First-principles data

Crystal; Space group; System; Method; Remark; Result; measured
B19 MoRh; Pmma; -1.2% uniaxial strain along [010]; WC; -; calculated band gap 0.00 eV; unstrained MoRh (phase not stated): band gap 0 eV (a metal, no gap)
monoclinic Cd2ZnMgSe4; Cm, no. 8; -; r²SCAN; -; volume 26.6 Å³/atom; -
trigonal Zn6S3Se2Te; P3m1, no. 156; (0001) biaxial strain, ε = -0.75%; r²SCAN; -; volume 21.8 Å³/atom; -
triclinic SnCoCl5F; P1, no. 1; -; PET-OMat-S (machine-learned potential); without LO-TO splitting; highest optical phonon frequency at Γ 372 cm-1; -
tetragonal Ga2AgPdLa; I-4m2, no. 119; -; HSE06; doubtful: it relaxed to a cell whose proportions differ from the given one's by over 8%; volume 20.6 Å³/atom; -
B20 MnSi; P213, no. 198; (001) biaxial strain, ε∥ = +2.25%, ε⊥ = 0; PET-OMat-S (machine-learned potential); without LO-TO splitting; highest optical phonon frequency at Γ 431 cm-1; unstrained MnSi (P213): highest zone-centre phonon 447 cm⁻¹ (single crystal, 288 K, Raman scattering)
monoclinic V5Zr; P2/m, no. 10; -; PBEsol; -; "average DOS within approximately ±0.4 eV of the Fermi level 1.623 states/eV per atom; highest Gamma-point phonon wavenumber of the calculated cell 266.4 cm-1"; -
rhombohedral AlCu2Ba; R-3m, no. 166; under uniaxial strain of +2.25% in the [0001] direction, other dimensions fixed; HSE06; -; calculated band gap 0.00 eV; -
hexagonal Ir6WNb; P-6m2, no. 187; -; HISS+SOC; -; average DOS within approximately ±0.2 eV of the Fermi level 0.318 states/eV per atom; -
orthorhombic Al2Te3; Imm2, no. 44; -; SOGGA; -; calculated band gap 0.72 eV; Al2Te3 (hexagonal, P63mc): band gap 2.3 eV
tetragonal ordered Hf1.5Ti0.5Rh; P4mm, no. 99; (001) biaxial strain, ε = -2.25%; PBEsol; -; volume 17.1 Å³/atom; -
orthorhombic Al2HgZnSr; Cmcm, no. 63; -; HSE06; -; "average DOS within approximately ±0.4 eV of the Fermi level 0.315 states/eV per atom; highest Gamma-point phonon wavenumber of the calculated cell 253.8 cm-1; SrZn2Al2–SrHg2Al2 mixing energy (I4/mmm endmembers as reference) -10.89 meV/atom"; -
rhombohedral Al4TeSeS2; R3m, no. 160; -; r2SCAN+D3(BJ); -; CBM effective mass 0.50 mₑ; -
tetragonal Ru2YP2; I4/mmm, no. 139; -; PET-MAD-S 1.6 (machine-learned potential); -; ΔEf -1.15 eV/atom; -
hexagonal Zn6HfMg2; P6/mmm, no. 191; -; HISS; -; average DOS within approximately ±0.2 eV of the Fermi level 0.389 states/eV per atom; -
hexagonal AlB2; P6/mmm, no. 191; -; HSE06; doubtful: it includes the strain energy of another functional's geometry; ΔEf -0.05 eV/atom; formation enthalpy -66.94 kJ/mol (298 K)
trigonal IrCsS2; P-3m1, no. 164; -; LDA; -; "single-crystal elastic constant C33 147.3 GPa; single-crystal elastic constant C44 38.27 GPa; Poisson's ratio (Voigt–Reuss–Hill average) 0.281; longitudinal acoustic velocity (polycrystalline average) 4.479 km/s; transverse sound velocity vt of the polycrystalline aggregate 2.473 km/s; θD from elastic constants 295.2 K"; -
rhombohedral PdNa2O2; R-3m, no. 166; -; r²SCAN; -; ΔEf -0.77 eV/atom; -
hexagonal ordered LuCl1.5I1.5; P-6, no. 174; -; PBEsol; -; ΔEf -1.85 eV/atom; -
hexagonal Ga3N2As; P63mc, no. 186; -; PBEsol; -; ΔEf -0.19 eV/atom; -
cubic K6OSI2; Fm-3m, no. 225; -; PBEsol; -; "lowest zone-center optical phonon frequency (negative if imaginary) -31.66 cm-1; mean high-frequency relative permittivity 3.195; polarization-averaged long-wavelength refractive index 1.788; signed birefringence (nε − nω) 0.000"; -
orthorhombic perovskite ZrSrO3; Pnma, no. 62; shear strain of +4.5% between the [010] and [100] directions; r²SCAN; -; "ΔE vs. the undeformed cell 8.240 meV/atom; shear stress component 4.219 GPa"; -
monoclinic WMoSc2Mg2O8; C2/m, no. 12; under uniaxial strain of +1.5% in the [010] direction, other dimensions fixed; PBEsol; "not the ground state; without LO-TO splitting"; highest optical phonon frequency at Γ 649 cm-1; -
CaMo2O4; I41/amd; -; HSE06; -; lowest zone-center optical phonon frequency (negative if imaginary) -123.3 cm-1; -
tetragonal IrFe4; I4/m, no. 87; -; r²SCAN; -; "lattice constant a 6.545 Å; c lattice constant 2.908 Å; ρ 11.08 g cm⁻³; mean distance to the closest neighbouring atom 2.513 Å; smallest first-neighbour distance of iron 2.501 Å; longest center-to-vertex distance in the Fe coordination polyhedron 2.981 Å"; -
cubic Pd2Na; Fd-3m, no. 227; -; r²SCAN; -; "average DOS within approximately ±0.2 eV of the Fermi level 0.485 states/eV per atom; intraband plasma frequency ωp (isotropic average) 5.079 eV; direction-averaged resistivity scaling figure of merit (ρ0λ) 11.84 10⁻¹⁶ Ω m²"; -
cubic ZnTe; -; under uniaxial strain of +1.5% in the [111] direction; LDA+SOC; -; "ΔE vs. the undeformed cell 1.615 meV/atom; uniaxial stress (tension positive) 1.282 GPa"; -
rhombohedral NiCoHfSi3; R3m, no. 160; -; TM; -; average DOS within approximately ±0.2 eV of the Fermi level 0.345 states/eV per atom; -
monoclinic Ag3CuBa2O4; C2/m, no. 12; -; HSE06; -; "ρ 6.584 g cm⁻³; mean distance to the closest neighbouring atom 2.094 Å; lattice constant a 11.87 Å; lattice parameter b 6.014 Å; c lattice constant 5.781 Å; cell angle beta (conventional cell) 117.5 °"; -
monoclinic AlGa3N2As2; Cm, no. 8; -; PET-OMat-S (machine-learned potential); -; lowest zone-center optical phonon frequency (negative if imaginary) 46.40 cm-1; -
rhombohedral Os3Ti2P2; R3m, no. 160; -; r²SCAN; without LO-TO splitting; highest optical phonon frequency at Γ 334 cm-1; -
rhombohedral Zn2CdMgTe4; R3m, no. 160; -; r²SCAN; -; volume 31.5 Å³/atom; -